Q: What does DFT (LDA) give for monoclinic PbSnSeTe (Pm, no. 6)?
A: The volume is 29 Å³ per atom.

Q: What does MACE-MPA-0+D3(BJ) (machine-learned potential) give for monoclinic GaInCu2O4 (P2/m, no. 10)?
A: The shear modulus (Hill average) is 45.05 GPa, the Young's modulus (Hill average) is 121.6 GPa, the Poisson's ratio (Hill average) is 0.349, the longitudinal speed of sound in a polycrystal is 5.607 km/s, the transverse speed of sound in a polycrystal is 2.698 km/s and the elastic Debye temperature is 388.1 K.

Task: estimate the DFT (r2SCAN) result for trigonal CrCaLiF6 (P-31c, no. 163) (FM) (remark: doubtful: it includes the strain energy of another functional's geometry).
Answer: formation energy -3.5 eV per atom

Q: What does DFT (r2SCAN) give for tetragonal NiPtPd3Si5 (P4mm, no. 99) (same cell size and shape as Co3PtNiSi5)?
A: The density of states within about 0.2 eV of the Fermi level is 0.256 states/eV per atom.

Task: estimate the PBE0@PBE result for monoclinic AlGaIn6N8 (Pm, no. 6).
Answer: theoretical band gap 1.7 eV

Task: estimate the DFT (PBE) result for CsScMo2O8 (P-3m1) (-1% uniaxial strain along [1-100]).
Answer: volume 21 Å³ per atom

Q: What does PBE+D3(BJ) give for orthorhombic SnTeO4 (Cmmm, no. 65) (at p = 15 GPa)?
A: The theoretical smallest direct gap is 1.792 eV.

Task: estimate the DFT (PBE) result for Pb6C5 (C2/m).
Answer: density of states within about 0.4 eV of the Fermi level 0.415 states/eV per atom

Task: estimate the DFT (PBEsol) result for monoclinic AuCoTe4 (P21/c, no. 14).
Answer: density 9.209 g/cm³, mean distance to the nearest neighbour 2.569 Å, lattice constant a 6.636 Å, lattice constant b 6.451 Å, lattice constant c 6.460 Å and β of the conventional cell 91.93 °

Q: What does AM05 give for tetragonal ZnPdMn2 (P4/mmm, no. 123) (+2.4% isotropic strain within the (001) plane) (remark: not the ground state)?
A: The net magnetic moment is 1.9 μB per atom.

Q: What does DFT (r2SCAN) give for monoclinic HfWZr2Si4 (Pm, no. 6)?
A: The lattice constant a is 5.163 Å, the lattice constant b is 3.778 Å, the lattice constant c is 6.736 Å, the density is 8.309 g/cm³, the mean distance to the nearest neighbour is 2.546 Å and the β of the conventional cell is 91.49 °.

Task: estimate the DFT (PBEsol) result for orthorhombic Si2GeO6 (C222, no. 21) (-1% isotropic strain within the (100) plane) (remark: doubtful).
Answer: hole mass (harmonic mean over directions) 2.752 m_e

Task: estimate the MACE-MPA-0 (machine-learned potential) result for cubic ZrOTe (F-43m, no. 216).
Answer: volume 22 Å³ per atom

Task: estimate the DFT (PBEsol) result for orthorhombic ZrHf3O8 (C222, no. 21).
Answer: formation energy -3.6 eV per atom

Q: What does HSE06+D3(BJ)-ATM give for monoclinic TaBiBa2O6?
A: The theoretical band gap is 3.5 eV.
In experiments on TaBiBa2O6 (R-3), the band gap is 3.2 eV (film, 40 nm, optical absorption).

Task: estimate the DFT (PBE) result for monoclinic NiPdGe2 (P21/m, no. 11) (under uniaxial strain of -1.5% in the [010] direction).
Answer: density of states within about 0.2 eV of the Fermi level 0.351 states/eV per atom